{"formula": "In4S5Te", "sg": "C2/m", "xc": "rev-vdW-DF2", "min. optical phonon freq. at Γ (imag. as negative) [cm⁻¹]": -67.41}
{"formula": "TiWAlC", "sg": "P-3m1", "xc": "hybrid DFT (HSE06)", "min. optical phonon freq. at Γ (imag. as negative) [cm⁻¹]": 90.55}
{"formula": "BaIn2S2Se2", "sg": "Cccm", "xc": "DFT (r2SCAN)", "min. optical phonon freq. at Γ (imag. as negative) [cm⁻¹]": 42.81, "lattice thermal conductivity (κ_xx + κ_yy + κ_zz)/3 at 300 K [W m⁻¹ K⁻¹]": 2.268, "mean phonon thermal conductivity κ_ph at 300 K, excluding phonon-isotope scattering [W m⁻¹ K⁻¹]": 2.286}
{"formula": "V6Mo3MnCr2", "sg": "Cmmm", "xc": "DFT (PBEsol)", "min. optical phonon freq. at Γ (imag. as negative) [cm⁻¹]": 154.1}
{"formula": "K2NaAsBr2Cl4", "sg": "I4/mmm", "xc": "DFT (PBEsol)", "min. optical phonon freq. at Γ (imag. as negative) [cm⁻¹]": -61.47, "direction-averaged optical dielectric constant": 3.400, "n_∞ (orientational average)": 1.844, "linear birefringence (e-ray index minus o-ray index)": 0.097}
{"formula": "Si", "sg": "C2/m", "xc": "DFT (PBEsol)", "min. optical phonon freq. at Γ (imag. as negative) [cm⁻¹]": 71.02, "lattice thermal conductivity (κ_xx + κ_yy + κ_zz)/3 at 300 K [W m⁻¹ K⁻¹]": 47.49, "mean phonon thermal conductivity κ_ph at 300 K, excluding phonon-isotope scattering [W m⁻¹ K⁻¹]": 48.94, "expt.": "Si (diamond, Fd-3m): thermal conductivity = 1.5 W/(cm K)"}
{"formula": "Hf2ZrTi3N6", "sg": "C2/m", "case": "at 6 GPa", "xc": "DFT (PBEsol)", "min. optical phonon freq. at Γ (imag. as negative) [cm⁻¹]": 109.7}
{"formula": "Ca2LaY", "sg": "P4mm", "xc": "hybrid DFT (HSE06)", "min. optical phonon freq. at Γ (imag. as negative) [cm⁻¹]": 75.30}
{"formula": "cubic BP", "case": "+2% uniaxial strain along [110], other dimensions held", "xc": "DFT (r2SCAN)", "min. optical phonon freq. at Γ (imag. as negative) [cm⁻¹]": 788.5, "direction-averaged optical dielectric constant": 8.767, "n_∞ (orientational average)": 2.961, "expt.": "unstrained BP (F-43m): refractive index = 3.25 (at 589 nm); unstrained BP (zinc-blende, F-43m): electronic permittivity = 8.2"}
{"formula": "ScZn3GaO6", "sg": "R3m", "xc": "DFT (r2SCAN)", "min. optical phonon freq. at Γ (imag. as negative) [cm⁻¹]": 61.22, "lattice thermal conductivity (κ_xx + κ_yy + κ_zz)/3 at 300 K [W m⁻¹ K⁻¹]": 19.01, "phonon thermal conductivity perpendicular to the c-axis at 300 K [W m⁻¹ K⁻¹]": 23.90, "mean phonon thermal conductivity κ_ph at 300 K, excluding phonon-isotope scattering [W m⁻¹ K⁻¹]": 19.88}
{"formula": "orthorhombic Bi2SiO5", "sg": "Cmc21", "case": "-1% biaxial strain in the (100) plane", "xc": "DFT (r2SCAN)", "min. optical phonon freq. at Γ (imag. as negative) [cm⁻¹]": 54.73, "direction-averaged optical dielectric constant": 4.574, "n_∞ (orientational average)": 2.139}
{"formula": "HgPbSnSe3", "sg": "P3m1", "xc": "PET-MAD-S 1.6 (machine-learned potential)", "min. optical phonon freq. at Γ (imag. as negative) [cm⁻¹]": 42.00}
{"formula": "Hf2Zr2CN3", "sg": "Pmmm", "xc": "PET-MAD-S 1.6 (machine-learned potential)", "min. optical phonon freq. at Γ (imag. as negative) [cm⁻¹]": 95.35}
{"formula": "MoPt3", "sg": "Pmmn", "case": "+1.6% biaxial strain in the (100) plane", "xc": "DFT (r2SCAN)", "min. optical phonon freq. at Γ (imag. as negative) [cm⁻¹]": 79.52}
{"formula": "CaNi4O8", "sg": "R-3m", "case": "+1.5% biaxial strain in the (0001) plane", "xc": "DFT (PBEsol)", "min. optical phonon freq. at Γ (imag. as negative) [cm⁻¹]": 139.3}
{"formula": "CaY2InN", "sg": "P4/mmm", "xc": "hybrid DFT (HSE06)", "min. optical phonon freq. at Γ (imag. as negative) [cm⁻¹]": 107.1}
{"formula": "Sc2TiAl", "sg": "Fm-3m", "xc": "DFT (r2SCAN)", "remark": "doubtful", "min. optical phonon freq. at Γ (imag. as negative) [cm⁻¹]": 176.7}
{"formula": "KInSi", "sg": "P-6m2", "xc": "GAM", "min. optical phonon freq. at Γ (imag. as negative) [cm⁻¹]": 73.13}
{"formula": "NaSbSe2", "sg": "R-3m", "xc": "DFT (PBEsol)", "min. optical phonon freq. at Γ (imag. as negative) [cm⁻¹]": 77.54, "lattice contribution to the c-axis thermal conductivity at 300 K [W m⁻¹ K⁻¹]": 1.080, "mean phonon thermal conductivity κ_ph at 300 K, excluding phonon-isotope scattering [W m⁻¹ K⁻¹]": 1.517}
{"formula": "LiSO3F", "sg": "C2/m", "case": "+0.75% biaxial strain in the (001) plane", "xc": "CHGNet 0.3.0+D3(BJ) (machine-learned potential)", "min. optical phonon freq. at Γ (imag. as negative) [cm⁻¹]": 68.25}
{"formula": "SrIrGe2", "sg": "R-3m", "case": "+0.75% biaxial strain in the (0001) plane", "xc": "hybrid DFT (HSE06)", "min. optical phonon freq. at Γ (imag. as negative) [cm⁻¹]": -36.22}
{"formula": "chalcopyrite MgSiP2", "sg": "I-42d", "case": "+1% uniaxial strain along [110]", "xc": "DFT (r2SCAN)", "min. optical phonon freq. at Γ (imag. as negative) [cm⁻¹]": 133.3, "direction-averaged optical dielectric constant": 7.730, "n_∞ (orientational average)": 2.780, "expt.": "unstrained MgSiP2 (I-42d): electronic permittivity = 7.423 (single crystal, in the basal plane, ellipsometry)"}
{"formula": "CoAuCu", "sg": "P3m1", "case": "+2% biaxial strain in the (11-20) plane", "xc": "MACE-MPA-0 (machine-learned potential)", "min. optical phonon freq. at Γ (imag. as negative) [cm⁻¹]": 60.22}
{"formula": "Fe2CoNiPd4P4", "sg": "I-42m", "case": "+6.75% shear strain between [100] and [001]", "xc": "DFT (PBEsol)", "min. optical phonon freq. at Γ (imag. as negative) [cm⁻¹]": 67.52}
{"formula": "PbSnSe2", "sg": "P4/mmm", "case": "+1.6% biaxial strain in the (001) plane, other dimensions held", "xc": "DFT (PBEsol)", "min. optical phonon freq. at Γ (imag. as negative) [cm⁻¹]": -50.78}
{"formula": "La2GaAl2Ge", "sg": "P-6m2", "case": "+1% biaxial strain in the (0001) plane", "xc": "hybrid DFT (HSE06)", "min. optical phonon freq. at Γ (imag. as negative) [cm⁻¹]": 42.42}
{"formula": "SiSn", "sg": "R-3m", "xc": "DFT (PBEsol)", "min. optical phonon freq. at Γ (imag. as negative) [cm⁻¹]": 50.45}
{"formula": "Sb2AsS2", "sg": "C2/m", "case": "at 3 GPa", "xc": "rVV10", "min. optical phonon freq. at Γ (imag. as negative) [cm⁻¹]": 36.81}
{"formula": "SrRhNi", "sg": "Imma", "xc": "SevenNet-0 (machine-learned potential)", "min. optical phonon freq. at Γ (imag. as negative) [cm⁻¹]": 63.85}
{"formula": "Bi4Se3O4", "sg": "Amm2", "xc": "SevenNet-l3i5 (machine-learned potential)", "min. optical phonon freq. at Γ (imag. as negative) [cm⁻¹]": 31.61}
{"formula": "BaSrNb2O6", "sg": "Fm-3m", "case": "at 2.5 GPa", "xc": "PET-OMat-S (machine-learned potential)", "min. optical phonon freq. at Γ (imag. as negative) [cm⁻¹]": 58.35}
{"formula": "InAlSb2", "sg": "R3m", "case": "+1.6% uniaxial strain along [11-20]", "xc": "DFT-LDA", "min. optical phonon freq. at Γ (imag. as negative) [cm⁻¹]": 29.76}